First-principles data

Measurements on AgMgSb (I-4c2) find a band gap of 0.16 eV (estimate from experiment). HSE06 gives half-Heusler AgMgSb a calculated band gap of 0.00 eV.

HSE06 predicts that Ga3AlB3N7 (R3m) has a calculated band gap of 3.99 eV.

HISS+SOC predicts that BaAuP (I41md) has a calculated band gap of 0.18 eV.

r²SCAN predicts that Al2InPAs2 (P3m1) (+2% [0001] uniaxial strain) has a calculated band gap of 1.20 eV.

HSE06 predicts that Bi2O2S (P-3m1) (biaxial ε∥ = -1%, (0001) plane) has a calculated band gap of 2.38 eV.

SCAN predicts that the scandium silver silicide Sc2AgSi2 (P4/mbm) has a calculated band gap of 0.00 eV.

In experiments on unstrained YCuO2 (phase not stated), the optical gap is 3.5 eV. HISS gives delafossite YCuO2 (R-3m) (-1% uniaxial strain along [11-20]) a calculated band gap of 4.47 eV.

In the lab, unstrained CdSe (P63mc) shows a band gap of 1.7 eV (300 K). r2SCAN+rVV10 predicts that the cadmium selenide CdSe (R3m) (-2% [1-100] uniaxial strain) has a calculated band gap of 0.97 eV.

As measured, Mg0.5Zn0.5O (alloy, P63mc) has a band gap of 4.5 eV (film). DD-RSH-CAM predicts that ordered Mg0.5Zn0.5O (R3m) has a calculated band gap of 5.01 eV.

In experiments on TaPt (phase not stated), the band gap is 0 eV (a metal, no gap). r2SCAN+D3(BJ) predicts that the Ta-Pt compound TaPt (P4/nmm) has a calculated band gap of 0.00 eV.

PBEsol predicts that alpha-Ge3N4 (-2.4% [11-20] uniaxial strain) has a calculated band gap of 2.33 eV.

HSE06 gives the Sc-Hf-In compound Sc2HfIn (P4/mmm) a calculated band gap of 0.00 eV.

PBEsol gives In3GaO6 (R3) a calculated band gap of 1.34 eV.

PBEsol+DMFT gives the lanthanum cobalt arsenide LaCo2As2 (Fmmm) a calculated band gap of 0.00 eV.

HSE03 gives Mg6AgSn (P4/mmm) a calculated band gap of 0.00 eV.

HSE06 gives the molybdenum ruthenium germanide MoRuGe (P-6m2) a calculated band gap of 0.00 eV.